DFT results

[PET-OMat-S (machine-learned potential)] calcium aluminum nitride (Ca3Al2N4) [C2/c], uniaxial strain ∥ [001]: +1%: strain energy Es = 0.590 meV atom⁻¹, σ_uniaxial (tensile > 0) = 1.393 GPa
[PBE+U] molybdenum manganese bismuth oxide (MoMn2BiO8) [C2/m]: lattice parameter along the a axis = 9.884 Å, unit-cell edge length b = 8.569 Å, lattice parameter c = 7.386 Å, conventional-cell β = 98.00 deg
[DFT-r2SCAN] barium zinc molybdenum oxide (Ba2ZnMoO6) [Fm-3m]: static dielectric constant ε0 = 38
[vdW-DF-cx] titanium zirconium vanadium silicide (TiZr2VSi4) [Pmm2]: average DOS within approximately ±0.2 eV of the Fermi level = 0.569 states/eV per atom
[PET-OMat-S (machine-learned potential)] tetragonal SBT, at a pressure of 6 GPa: average volume per atom = 13 Å³/atom [measured: SrBi2Ta2O9 (I4/mmm) at ambient pressure: volume 13.85 Å³/atom (diffraction)]
[rev-vdW-DF2] rutile GeO2 [P42/mnm]: average volume per atom = 10 Å³/atom [measured: volume 9.26 Å³/atom (diffraction)]
[DFT-PBEsol] alpha-cobalt: softest optical mode frequency at q = 0 (negative if unstable) = 162.0 cm^-1
[DFT-r2SCAN] Cd3TeS2 [Cmc21], +2.4% uniaxial strain along [100]: largest Te–ligand distance in the first coordination shell = 2.838 Å, average transverse strain = -0.885 %
[DFT-PBE] ZrPt3Se5Te3 [P3m1]: calculated band-gap energy = 0.0 eV
[PBE+D3(BJ)] ordered In0.75Ga0.25Se0.75S0.25 [P3m1], +0.5% (0001) biaxial strain: relative change in the (0001) interplanar spacing = -0.353 %
[DFT (LDA)] Pb-Sn compound PbSn [F222]: average DOS within approximately ±0.2 eV of the Fermi level = 0.530 states/eV per atom
[rev-vdW-DF2] Ge7C [Amm2] (remark: doubtful: it includes the strain energy of another functional's geometry): formation enthalpy = 0.4 eV per atom
[DFT-PBE] Cd2SeTe [R3m]: formation enthalpy = -0.5 eV per atom
[GFN1-xTB (tight binding)] GaB5P6 [Cm]: average volume per atom = 14 Å³/atom
[DFT (LDA)] Zn2SSe [P3m1]: Hill-averaged shear modulus GH = 27.67 GPa, Hill-averaged Young's modulus = 74.90 GPa, elastic modulus C11 = 122.8 GPa, elastic modulus C12 = 70.95 GPa, elastic modulus C13 = 57.25 GPa
[DFT-r2SCAN] Ge2PBr, atomically thin sheet (remark: doubtful): hole effective mass (harmonic mean over directions) = 0.377 m0
[PET-OMat-S (machine-learned potential)] ReSTe [F-43m]: Hill-averaged shear modulus GH = 42.44 GPa, Hill-averaged Young's modulus = 106.5 GPa, elastic modulus C11 = 115.8 GPa, elastic modulus C12 = 50.41 GPa, elastic modulus C44 = 50.54 GPa, Poisson's ratio (Voigt–Reuss–Hill average) = 0.254
[DFT-PBE] hafnium orthosilicate (HfSiO4) [I-4m2] (remark: without LO-TO splitting): ω_max(Γ) = 781 cm^-1 [measured: HfSiO4 (I41/amd): highest zone-centre phonon 1018 cm⁻¹ (Raman spectroscopy)]
[DFT-PBEsol] vanadium mononitride (VN) [Fm-3m] (remark: without LO-TO splitting): ω_max(Γ) = 394 cm^-1
[DFT-PBEsol] Ag2ZnO4 [I41/a]: calculated smallest valence-to-conduction band gap at the same k-point = 0.903 eV
[DFT-PBEsol] HfTiSi4 [Amm2], -0.75% uniaxial strain along [100]: calculated band-gap energy = 0.0 eV
[PET-MAD-S 1.6 (machine-learned potential)] Cu2V3S6Te [P-62m]: softest optical mode frequency at q = 0 (negative if unstable) = -70.31 cm^-1
[SCAN] MgAl2CGe [P3m1], +2.4% uniaxial deformation along [0001], cell otherwise fixed: average DOS within approximately ±0.2 eV of the Fermi level = 0.155 states/eV per atom
[PET-OMAD-S (machine-learned potential)] hafnium tantalum silicide (HfTa3Si4) [Pm]: softest optical mode frequency at q = 0 (negative if unstable) = 112.4 cm^-1